Simulation summary

* Zn4S2SeTe [Pmm2], -3% biaxial strain in the (010) plane: TPSS strain-induced change in total energy 20.66 meV per atom, mean in-plane normal stress in the tension-positive convention -3.506 GPa
* D03-ordered triiron aluminide, in the unit cell of Fe3Ga: r2SCAN softest optical mode frequency at q = 0 (negative if unstable) 178.1 cm^-1
* tetragonal NiBF5 [P4/n, tetragonal]: PBE+U atomic volume 11 Å^3/atom
* rhombohedral YSc2In2N5 [R-3m, rhombohedral], R-3m site ordering, fraction of unlike pairs = 0%: PBEsol a-axis length 3.280 Å, lattice parameter c 39.78 Å, calculated density 6.431 g/cm³, average distance from each atom to its closest neighbor 2.292 Å
* Zn5Se2Te3 [I-4m2]: PBE CBM effective mass 0.08 m₀
* orthorhombic Al3As2Sb [Imm2, orthorhombic], under uniaxial strain of +2.4% in the [100] direction: LDA atomic volume 24 Å^3/atom
* wurtzite gallium nitride [P63mc, hexagonal], at p = 3 GPa: PET-OMAD-S (machine-learned potential) atomic volume 11 Å^3/atom; vs experiment: GaN (P63mc) at ambient pressure: volume = 11.52 Å³/atom (diffraction)
* VTe2, sheet, on the lattice of MoTe2: RPBE EA 4.7 eV
* Ag6InSn [P4/mmm], +1.5% biaxial strain in the (001) plane: PBE mean in-plane normal stress in the tension-positive convention 0.407 GPa
* tetragonal barium aluminum tantalate [P4/mmm, tetragonal]: PBE C33 211.5 GPa, C44 118.2 GPa, ν_VRH 0.226, longitudinal acoustic velocity (polycrystalline average) 6.362 km s⁻¹, v_t (polycrystal) 3.786 km s⁻¹, Debye temperature derived from elastic moduli 528.6 K
* monoclinic Pt2VSi [P21/m, monoclinic]: PBE electronic DOS in a window of about ±0.2 eV centered on the Fermi energy 0.724 states/eV per atom
* CuO4I [I-42m], on the lattice of AgO4I: PBEsol+D3(BJ) (remark: doubtful) electronic DOS in a window of about ±0.2 eV centered on the Fermi energy 0.217 states/eV per atom
* monoclinic CdAsTe3 [C2/m, monoclinic], in the unit cell of CdPTe3: PBE+D3(BJ) (remark: doubtful) electronic DOS in a window of about ±0.2 eV centered on the Fermi energy 0.269 states/eV per atom
* tetragonal AlGaSb2 [P-4m2, tetragonal]: PBEsol formation energy from the elements -0.1 eV/atom
* tetragonal HZO [P-4m2, tetragonal], under uniaxial strain of +3% in the [001] direction: r2SCAN CBM effective mass 1.01 m₀
* Bi5SbSeTe8, 2D sheet, biaxial strain ε_∥ = +1%: r2SCAN average distance from each atom to its closest neighbor 3.074 Å, thickness t measured between outermost atomic centres 7.441 Å, shortest bond length from Bi to its first coordination sphere 3.057 Å, d_max from Bi to its first coordination shell 3.258 Å